Computed values

We ran DFT (PBEsol) on LaMgSn (No. 139) and found that its room-temperature resistivity is 61.4 μΩ cm.
We ran DFT (PBEsol) on MoGeSi (No. 129) and found that its room-temperature resistivity is 18.5 μΩ cm.
When Mg2Pd (No. 139) is calculated with r2SCAN meta-GGA, the room-temperature resistivity is 5.1 μΩ cm.
We ran r2SCAN meta-GGA on NiZn (No. 141) and found that its room-temperature resistivity is 6.1 μΩ cm.
We ran DFT (PBEsol) on Cu3Se2S (No. 38) and found that its room-temperature resistivity is 28.4 μΩ cm.
We ran r2SCAN meta-GGA on BiThTe (No. 129) and found that its room-temperature resistivity is 23.2 μΩ cm.
We ran r2SCAN meta-GGA on La2Ni2I (No. 40) and found that its room-temperature resistivity is 150.8 μΩ cm.
When L11 PtCu (No. 166) is calculated with DFT (PBEsol), the room-temperature resistivity is 3.2 μΩ cm.
We ran r2SCAN meta-GGA on Zr6RuSb2 (No. 189) and found that its room-temperature resistivity is 123.0 μΩ cm.
When 1T-TiTe2 is calculated with r2SCAN meta-GGA, the room-temperature resistivity is 88.2 μΩ cm. In experiments on it, the resistivity is 439 μΩ cm (single crystal, 295 K).
When Ni3Cd2S2 (R-3m) is calculated with DFT (PBEsol), the room-temperature resistivity is 15.9 μΩ cm.
We ran DFT (PBEsol) on Cu2TiAl (No. 225) and found that its room-temperature resistivity is 16.5 μΩ cm.
We ran r2SCAN meta-GGA on CeNiAl (No. 189) and found that its room-temperature resistivity is 76.6 μΩ cm.
When Mo2GaAlB2 (No. 38) is calculated with DFT (PBEsol), the room-temperature resistivity is 23.3 μΩ cm.
We ran DFT (PBEsol) on θ-CuGa2 and found that its room-temperature resistivity is 7.1 μΩ cm.
When Pd3Hg (No. 139) is calculated with r2SCAN meta-GGA, the room-temperature resistivity is 8.3 μΩ cm.
We ran r2SCAN meta-GGA on CaF (No. 129) and found that its room-temperature resistivity is 6.2 μΩ cm.
We ran DFT (PBEsol) on NiAgSn2 (No. 164) and found that its room-temperature resistivity is 8.9 μΩ cm.
We ran DFT (PBEsol) on Sc3AlN (No. 221) and found that its room-temperature resistivity is 20.2 μΩ cm. In experiments on Sc3AlN (Pm-3m), the resistivity is 41.2 μΩ cm (single crystal, film, 295 K).
We ran r2SCAN meta-GGA on SrCaPd2H4 (No. 123) and found that its room-temperature resistivity is 10.6 μΩ cm.
We ran r2SCAN meta-GGA on ZrNi2Pt (Cmcm) and found that its room-temperature resistivity is 22.5 μΩ cm.
We ran DFT (PBEsol) on HfCd (P4/nmm) and found that its room-temperature resistivity is 22.7 μΩ cm.
When NbSiAs (P4/nmm) is calculated with DFT (PBEsol), the room-temperature resistivity is 38.6 μΩ cm. In the lab, NbSiAs (P4/nmm) shows a resistivity of 410 μΩ cm (300 K).
We ran r2SCAN meta-GGA on NaMg2CdIn2 (No. 123) and found that its room-temperature resistivity is 8.6 μΩ cm.